We ran r2SCAN on GaAlP2 (Pmc2_1, No. 26) and found that its average high-frequency dielectric constant is 8.277 and its zero-frequency electronic refractive index (directional average) is 2.877.
We ran PBE on Cd5MgS5Se (P3m1, No. 156) (at 0.5 GPa) and found that its cell volume per atom is 26 Å^3/atom.
When Sn3N4 (I-43d) is calculated with PET-OMAD-S (machine-learned potential) (remark: without LO-TO splitting), the maximum zone-center phonon frequency (no LO-TO splitting) is 698 cm⁻¹.
When Zr2Rh4AlPb (R-3m) is calculated with PET-OMAD-S (machine-learned potential), the C44 is 20.11 GPa, the Voigt-Reuss-Hill Poisson ratio ν_VRH is 0.417, the speed of sound (longitudinal, polycrystalline) is 4.291 km/s, the speed of sound (shear waves, polycrystal) is 1.623 km/s and the Debye temperature from elastic constants is 215.5 K.
We ran PBE+D3(BJ) on ZrPtS4 (P2/m, No. 10) (-1.2% uniaxial strain along [010]) and found that its E(ε) − E(0) is 1.370 meV atom⁻¹ and its applied uniaxial stress (σ > 0 for tension) is -1.813 GPa.
When HfWS2Se2 (P3m1) (at 2 GPa) is calculated with optB88-vdW, the calculated VBM–CBM gap is 0.0 eV.
When TaNb2P3 (I4/mmm, No. 139) (at 12 GPa) is calculated with PBEsol, the unit cell dimension a is 3.484 angstrom, the lattice constant c is 14.78 angstrom, the ρ is 8.505 g cm⁻³, the average distance from each atom to its closest neighbor is 2.450 angstrom, the shortest bond length from P to its first coordination sphere is 2.446 angstrom and the distance from P to its farthest first-shell neighbor is 2.494 angstrom.
When GaInO3 (R3c, No. 161) is calculated with LAK, the calculated VBM–CBM gap is 2.7 eV. Experiment gives GaInO3 (β-Ga2O3 type, C2/m) a band gap of 3.3 eV (approximate).
When NbMoN2 (Imm2, No. 44) (-1.5% biaxial strain in the (001) plane) is calculated with r2SCAN, the cell volume per atom is 10 Å^3/atom.
We ran PBE on tetragonal barium metatitanate (-0.8% uniaxial strain along [001]) (remark: without LO-TO splitting) and found that its maximum zone-center phonon frequency (no LO-TO splitting) is 562 cm⁻¹. Experimentally, unstrained BaTiO3 (tetragonal perovskite, P4mm) has a highest zone-centre phonon of 520 cm⁻¹ (powder, 300 K, Raman spectroscopy).
When Hf3NbO8 (Pm-3m) is calculated with MACE-MPA-0 (machine-learned potential), the heat of formation is -3.4 eV/atom.
We ran PBE on AgKBr2 (P4/mmm) and found that its heat of formation is -0.9 eV/atom.
We ran r2SCAN on strontium digallide (P6/mmm, No. 191) (+0.8% uniaxial strain along [1-100]) (remark: without LO-TO splitting) and found that its maximum zone-center phonon frequency (no LO-TO splitting) is 220 cm⁻¹.
When manganese disulphide (Pnma, No. 62) (+1.6% biaxial strain in the (001) plane) is calculated with PET-OMat-S (machine-learned potential) (remark: doubtful: it relaxed to a cell whose proportions differ from the given one's by over 8%), the E(ε) − E(0) is 3.612 meV atom⁻¹ and the mean in-plane stress σ_∥ (positive = tensile) is 1.983 GPa.
We ran PBE on Hf3ZrS8 (I-42m, No. 121) and found that its cell volume per atom is 21 Å^3/atom.
When ScGaN2 (R-3m, No. 166) is calculated with PBE, the m_e* is 0.51 m0.
When NiAu2O4 (I4_1/a, No. 88) (-0.5% biaxial strain in the (001) plane) is calculated with PBE, the out-of-plane strain ε_⊥ for the (001) orientation is 0.476 %.
When WSSe (P3m1, No. 156) is calculated with rev-vdW-DF2, the directionally averaged hole effective mass (harmonic mean) is 0.946 m0.
We ran PBEsol on TiSi2O6 (C2/c) and found that its calculated VBM–CBM gap is 3.5 eV.
When Ta3NbC4 (C2/m, No. 12) (+1% uniaxial strain along [001], other dimensions held) is calculated with r2SCAN, the electronic DOS in a window of about ±0.2 eV centered on the Fermi energy is 0.324 states/eV per atom, the E(ε) − E(0) is 2.033 meV atom⁻¹ and the applied uniaxial stress (σ > 0 for tension) is 5.878 GPa.
When GdBi2O4Br (P4/mmm, No. 123) is calculated with LDA, the maximum atom-resolved spin moment is 6.963 μ_B.
When NaCl-type sodium bromide (-1.5% biaxial strain in the (111) plane) is calculated with HSE06, the calculated VBM–CBM gap is 5.2 eV. In the lab, unstrained NaBr (NaCl structure, Fm-3m) shows a band gap of 7.5 eV.
When SrAl2ZrO6 (I-42m, No. 121) is calculated with PBEsol, the calculated VBM–CBM gap is 2.8 eV.
When Co2NiSn6 (P-3m1, No. 164) is calculated with PBEsol, the electronic DOS in a window of about ±0.2 eV centered on the Fermi energy is 0.365 states/eV per atom.
We ran PW91 on CuTaS3 (Pnma, No. 62) and found that its calculated VBM–CBM gap is 0.4 eV. Experimentally, it has a band gap of 1.24 eV (photoluminescence).
We ran PBEsol on Cd2Zn3S3Te2 (R3m, No. 160) and found that its unit cell dimension a is 4.098 angstrom, its lattice constant c is 51.09 angstrom, its ρ is 5.179 g cm⁻³, its average distance from each atom to its closest neighbor is 2.436 angstrom, its shortest bond length from Cd to its first coordination sphere is 2.495 angstrom and its distance from Cd to its farthest first-shell neighbor is 2.792 angstrom.
We ran PBE on GeSn5N8 (Pm, No. 6) (+1% biaxial strain in the (001) plane) and found that its unit cell dimension a is 8.788 angstrom, its lattice constant b is 3.443 angstrom, its lattice constant c is 8.772 angstrom, its ρ is 5.621 g cm⁻³, its average distance from each atom to its closest neighbor is 2.003 angstrom and its shortest bond length from Ge to its first coordination sphere is 1.856 angstrom.
We ran PBE on CdGa2O4 (R3m) (+1.5% shear strain between [1-100] and [0001]) and found that its m_e* is 0.21 m0.
When CoCuAl (P3m1) is calculated with WC, the net magnetization is 0.4 Bohr magnetons per atom.
We ran LDA on TaW3Mo2 (Amm2) (+6.75% shear strain between [100] and [001]) and found that its electronic DOS in a window of about ±0.2 eV centered on the Fermi energy is 0.464 states/eV per atom.
We ran MACE-MPA-0+D3(BJ) (machine-learned potential) on MgAl2S2Se2 (R-3m, No. 166) (-1.6% biaxial strain in the (0001) plane) (remark: without LO-TO splitting) and found that its maximum zone-center phonon frequency (no LO-TO splitting) is 572 cm⁻¹.
We ran PET-OMat-S (machine-learned potential) on HgZnS2 (R3m, No. 160) (+1% biaxial strain in the (0001) plane) and found that its min. optical phonon freq. at Γ (imag. as negative) is 42.89 cm⁻¹.